First-principles data

MgO3Zn2 [#156], neutral vacant O site (site 5 of 6), cell size N_atoms = 36 by HSE06@PBE → computed largest gap near EF 2.760 eV, computed ε(lowest unoccupied) − ε(highest occupied) 2.760 eV; vs expt.: MgO3Zn2 (alloy, P63mc): band gap = 3.99 eV (film, optical transmission)
CdSe5Zn4 [#8] by HSE → computed largest gap near EF 1.934 eV, computed ε(lowest unoccupied) − ε(highest occupied) 1.934 eV; vs expt.: Cd0.2Zn0.8Se (alloy, zincblende, F-43m): band gap = 2.37 eV (film, 300 K, spectroscopic ellipsometry)
6H-SZn, neutral vacant S site (site 2 of 3), cell size N_atoms = 36 by PBE0@PBE → computed largest gap near EF 3.310 eV, computed ε(lowest unoccupied) − ε(highest occupied) 3.310 eV; vs expt.: undoped SZn (6H, P63mc): band gap = 3.84 eV
parascandolaite (F3KMg) by LAK → computed largest gap near EF 8.266 eV, computed ε(lowest unoccupied) − ε(highest occupied) 8.266 eV
AlGa6InN8 [#8], neutral Al-on-Ga antisite defect (site 6 of 6), cell size N_atoms = 32 by GGA-PBE → computed largest gap near EF 1.355 eV, computed ε(lowest unoccupied) − ε(highest occupied) 1.355 eV
beta-Li3O4P, neutral vacant Li site (site 1 of 2), cell size N_atoms = 32 by HSE → computed largest gap near EF 7.183 eV, computed ε(lowest unoccupied) − ε(highest occupied) 0.000 eV, net spin magnetization integrated over the cell 1 μB, largest atomic spin magnetic moment 0.143 μB; vs expt.: undoped Li3O4P (Pnma): optical gap = 8.37 eV (single crystal, 78 K, optical absorption edge at K = 100 cm-1)
Al5GaN6 [P31m], C substituting for N (site 2 of 3), 16.7% C by PBE+D3(BJ) → computed largest gap near EF 2.933 eV, computed ε(lowest unoccupied) − ε(highest occupied) 0.000 eV
ScBi2AlO6 [R3], neutral Sc-on-Bi antisite (site 2 of 2), 30-atom cell by HSE → computed largest gap near EF 4.209 eV, computed ε(lowest unoccupied) − ε(highest occupied) 4.209 eV
O2Si [#119], neutral vacant O site (site 1 of 3), cell size N_atoms = 30 by GGA-PBEsol → computed largest gap near EF 4.924 eV, computed ε(lowest unoccupied) − ε(highest occupied) 4.924 eV; vs expt.: undoped O2Si (phase not stated): band gap = 9.0 eV (300 K)
beta-Si3N4 [P63/m], neutral O interstitial, 28-atom cell by HSE06@PBE → computed largest gap near EF 5.418 eV, computed ε(lowest unoccupied) − ε(highest occupied) 5.418 eV; vs expt.: undoped Si3N4 (amorphous): band gap = 4.8 eV (photoelectron spectroscopy)
normal spinel O4SnZn2, substitutional N on the O site, x_N = 12.5% by r²SCAN → computed largest gap near EF 0.371 eV, computed ε(lowest unoccupied) − ε(highest occupied) 0.000 eV
CdMgS2 [#122], neutral S self-interstitial, cell size N_atoms = 32 by HSE06@PBE → computed largest gap near EF 2.462 eV, computed ε(lowest unoccupied) − ε(highest occupied) 2.462 eV